copper diphosphide (CuP$_{2}$) (space group P2$_{1}$/c), (0 0 1) face, t$_{film}$ = 6.9 Å
functional: MACE-MPA-0 (machine-learned potential)
surface formation energy: 0.9 J/m2

CdHg3Zn4S8 (space group P3m1), Al substituting for Zn (site 2 of 4), 1 in 12
functional: DFT (r2SCAN)
substitution energy: 0.5 eV

Cd8 S7 Se1 (space group R3m), point defect Cd$_{\mathrm{i}}^{0}$, 48-atom supercell, elemental reference states
functional: hybrid DFT (HSE06)
remark: doubtful: it includes the strain energy of another functional's geometry
energy of formation: 2.7 eV

ScPt3Ga3 (space group R-3), (0001) surface, 11.7 Å film
functional: HISS
calculated energy gap: 0.0 eV

La2PdGa10 (space group I4/mmm), (101) surface, 12.9 Å film
functional: WC
DOS within ~0.2 eV of E$_{F}$: 0.342 states/eV per atom

Ti3MoC4 (space group I4/mmm), (100) surface, 8.6 Å film
functional: DFT (r2SCAN)
work function Φ: 4.0 eV

gallium tantalate (GaTaO$_{4}$) (space group C2/m), (1 0 0) face, t$_{film}$ = 18.0 Å
functional: hybrid DFT (HSE06)
calculated energy gap: 3.3 eV
expt.: bulk GaTaO4 (P2/c): band gap = 4.61 eV (powder, diffuse reflectance)

As2 Ir1 La1, (11$\bar{2}$0)-oriented film, slab thickness of about 10 Å, indexed in the ordered cell, La atoms nearest the surface replaced with Y
functional: DFT (PBEsol)
calculated energy gap: 0.0 eV